1. YGe2SbTe5 [P3m1], uniaxially strained by +1.6% along [0001]: DFT (LDA) average volume per atom 28.5 A^3/atom
2. Zn6S5Te [Cm], uniaxially strained by +1% along [100]: Stillinger-Weber (force field) average volume per atom 21.5 A^3/atom
3. Cs2PbF6 [Fm-3m]: DFT-r2SCAN average volume per atom 21.8 A^3/atom
4. Tl2In2IClBr2 [P4mm], uniaxially strained by -3.6% along [110]: DFT-PBE average volume per atom 34.7 A^3/atom
5. ordered In0.75Al0.25Sb [Cm], biaxially strained by +2% in the (010) plane: PET-OMat-S+D3(BJ) (machine-learned potential) average volume per atom 34.3 A^3/atom
6. TaGe2Sb [P3m1]: rev-vdW-DF2 average volume per atom 24.7 A^3/atom
7. Fe2Ni [Fm-3m]: DFT-PBEsol average volume per atom 13.1 A^3/atom
8. PdNi [R-3m], biaxially strained by +2% in the (0001) plane: DFT (LDA) average volume per atom 12.7 A^3/atom
9. Li2AuGe [F-43m]: DFT-PBE average volume per atom 15.3 A^3/atom; vs experiment: volume = 14.68 Å³/atom (diffraction)
10. tetragonal BaTiO3 [P4mm]: DFT-PBEsol average volume per atom 12.8 A^3/atom; vs experiment: volume = 12.86 Å³/atom (diffraction)
11. HfNbCN [R3m]: DFT-PBE average volume per atom 11.6 A^3/atom
12. Rh2NiCu2 [Immm]: SevenNet-0 (machine-learned potential) average volume per atom 12.8 A^3/atom
13. Au4MnO4 [I-42m]: MACE-MPA-0 (machine-learned potential) average volume per atom 15.5 A^3/atom
14. PbCdO2 [C2/m]: DFT (LDA) average volume per atom 15.2 A^3/atom
15. titania [P3121]: DFT (LDA) average volume per atom 19.3 A^3/atom; vs experiment: TiO2 (P42/mnm): volume = 10.39 Å³/atom (diffraction)
16. FeCo9 [P-6m2], at 3 GPa: EAM (force field) average volume per atom 11.0 A^3/atom
17. AgYSi2O6 [P4/mmm], at 4 GPa: DFT-PBEsol average volume per atom 9.1 A^3/atom
18. α-Sn [Fd-3m]: PBE+D2 average volume per atom 34.5 A^3/atom; vs experiment: volume = 34.19 Å³/atom (diffraction)
19. alpha-Sr3P2O8, biaxially strained by +0.8% in the (0001) plane: DFT-PBE average volume per atom 13.2 A^3/atom; vs experiment: unstrained Sr3P2O8 (R-3m): volume = 12.76 Å³/atom (diffraction)
20. CdHgZn2S4 [P3m1], at 8 GPa: MACE-MPA-0 (machine-learned potential) average volume per atom 21.0 A^3/atom
21. ordered Ge0.8Sn0.2 [I-4m2]: GFN1-xTB (tight binding) average volume per atom 25.8 A^3/atom
22. AlIn3Sb2P2 [Cmm2], at 3 GPa: PET-OMAD-S (machine-learned potential) average volume per atom 26.9 A^3/atom
23. aluminum arsenide: DFT-PBEsol average volume per atom 22.9 A^3/atom; vs experiment: volume = 22.67 Å³/atom (diffraction)
24. Al2PAs [R-3m], -1% biaxial strain in the (0001) plane: revPBE average volume per atom 17.5 A^3/atom
25. MoWO6 [P4mm]: PET-OMat-S (machine-learned potential) average volume per atom 14.3 A^3/atom
26. 3R-AgRhO2: DFT-PBEsol average volume per atom 12.6 A^3/atom
27. Ni3Zn3Sn2 [Pmm2], uniaxially strained by +1% along [001]: MACE-MPA-0 (machine-learned potential) average volume per atom 14.9 A^3/atom
28. CdHg2Zn2S5 [Imm2], biaxially strained by +1.5% in the (010) plane: DFT-r2SCAN average volume per atom 23.5 A^3/atom
29. MgZnO2 [P3m1], P3m1 order with 50% unlike pairs: DFT-PBEsol average volume per atom 11.8 A^3/atom
30. RhCo3 [Pm-3m]: MACE-MPA-0 (machine-learned potential) average volume per atom 12.0 A^3/atom
31. ScZn2SbO6 [Fm-3m]: DFT-PBEsol average volume per atom 12.2 A^3/atom
32. 413 MAX phase Ti4AlN3, uniaxially strained by +2.4% along [11-20]: PET-MAD-S 1.6 (machine-learned potential) average volume per atom 11.4 A^3/atom; vs experiment: unstrained Ti4AlN3 (P63/mmc): volume = 11.33 Å³/atom (diffraction)